First-principles data

| Formula | Space group | Case | Theory | Result | observed |
|---|---|---|---|---|---|
| HfW₂ZrSi₄ | Pm | - | PET-OMat-S (machine-learned potential) | formation enthalpy -0.39 eV atom⁻¹ | - |
| Pb₂SnTiO₆ | P4/mmm | - | GGA-PBEsol | theoretical direct gap Eg,dir 1.802 eV | - |
| Ir₄Cd | R3̄m | biaxially strained by +0.75% in the (0001) plane | r²SCAN | unit-cell edge length a 2.785 angstrom; unit-cell parameter c 34.05 angstrom; density ρ 19.19 g/cc; average nearest-neighbour interatomic distance 2.715 angstrom; minimum first-shell coordination distance d_min of Cd 2.785 angstrom; maximum first-shell Cd–neighbour separation r_max 2.899 angstrom | - |
| ordered FeSn₀.₂₅Si₀.₇₅ | R3 | +1% uniaxial deformation along [0001] | GGA-PBE | V/N 12.6 Å³ per atom | - |
| SnSi2O6 | C2 | -1.5% uniaxial strain along [100], other dimensions held | GGA-PBE | strain-induced change in total energy 0.833 meV per atom; σ_uniaxial (tensile > 0) -0.804 GPa | - |
| Ga3PAs2 | Cm | -1.2% uniaxial strain along [001] | HSE06@PBE | theoretical direct gap Eg,dir 1.379 eV | - |
| AlB2-type titanium diboride | P6/mmm | - | GGA-PBEsol | V/N 8.4 Å³ per atom | volume 8.55 Å³/atom (diffraction) |
| CrTiCN | Cm | - | MACE-MPA-0 (machine-learned potential) | shear modulus (VRH average) 130.7 GPa; VRH-averaged elastic modulus E 329.4 GPa; Poisson's ratio (Voigt–Reuss–Hill average) 0.261; longitudinal wave velocity of the polycrystalline aggregate 8.220 km s⁻¹; vt (polycrystal) 4.677 km s⁻¹; Debye temperature ΘD from the average sound velocity 751.2 K | - |
| magnesium germanium nitride (MgGeN₂) | R3̄m | biaxially strained by -2% in the (0001) plane | GGA-PBEsol | static relative permittivity 19.3 | - |
| ordered MoS₁.₅Se₀.₅ | P3m1 | -0.5% uniaxial deformation along [112̄0] | PBE+D3(BJ) | average Poisson strain 0.090 % | - |
| MgRuO₃ | R3̄ | - | PET-OMat-S (machine-learned potential) | V/N 10.7 Å³ per atom | - |
| TiVO₄ | Pc | - | r²SCAN | average DOS within approximately ±0.4 eV of the Fermi level 0.297 states/eV per atom; spin polarization P close to the Fermi level 99.44 %; largest atomic spin magnetic moment 1.012 μB | - |